{"compound": "GdAs (gadolinium monoarsenide)", "space_group": "Fm-3m", "method": "DFT (r2SCAN)", "shear modulus [GPa]": 55, "Young's modulus [GPa]": 133}
{"compound": "InLu2Li", "space_group": "Fm-3m", "method": "DFT (r2SCAN)", "shear modulus [GPa]": 34.1, "Young's modulus [GPa]": 85}
{"compound": "KMnO2", "space_group": "Pmn21", "method": "DFT (PBEsol)", "computed least direct gap [eV]": 1.51}
{"compound": "PdSCl", "space_group": "C2/m", "method": "r²SCAN+rVV10", "volume [Å³/atom]": 20.8}
{"compound": "Ag11MnO2", "space_group": "P2/m", "method": "DFT (r2SCAN)", "formation energy [eV/atom]": -0.41}
{"compound": "Pd5BaGe3", "space_group": "Cmcm", "method": "DFT (r2SCAN)", "volume [Å³/atom]": 18.8}
{"compound": "NiCs2As2", "space_group": "Pnma", "method": "hybrid DFT (HSE06)", "computed band gap [eV]": 1.77}
{"compound": "In3Pd4Tm", "space_group": "P4/mmm", "method": "DFT (PBE)", "shear modulus [GPa]": 32.9, "Young's modulus [GPa]": 90}
{"compound": "vacancy-ordered double perovskite cesium hexaiodohafnate", "expt.": "volume 43.46 Å³/atom (diffraction)", "method": "DFT (r2SCAN)", "volume [Å³/atom]": 45.7}
{"compound": "MnZrSe3", "space_group": "Fddd", "method": "DFT (r2SCAN)", "computed band gap [eV]": 0.82}
{"compound": "Zn2PdLu", "space_group": "F-43m", "method": "DFT (r2SCAN)", "magnetic moment [μB/atom]": 0.00}
{"compound": "KRbCsSb", "space_group": "F-43m", "method": "r²SCAN+rVV10", "shear modulus [GPa]": 10, "Young's modulus [GPa]": 24}
{"compound": "Co5Zr3B2", "space_group": "P4/mbm", "method": "DFT (r2SCAN)", "density [g/cm³]": 7.84, "cohesive energy [eV/atom]": 5.72, "states at Fermi level [per eV per atom]": 0.386}
{"compound": "GdCo2Be2", "space_group": "I4/mmm", "method": "DFT (r2SCAN)", "volume [Å³/atom]": 13.4}
{"compound": "Ni4LaB", "space_group": "P6/mmm", "expt.": "volume 13.90 Å³/atom (diffraction)", "method": "DFT (PBE)", "volume [Å³/atom]": 13.2}
{"compound": "MgSiO3 (magnesium metasilicate)", "space_group": "R-3c", "expt.": "MgSiO3 (orthopyroxene, Pbca): density 3.198 g/cm³", "method": "DFT (PBE)", "density [g/cm³]": 3.90, "energy above competing phases [meV/atom]": 255, "cohesive energy [eV/atom]": 5.63}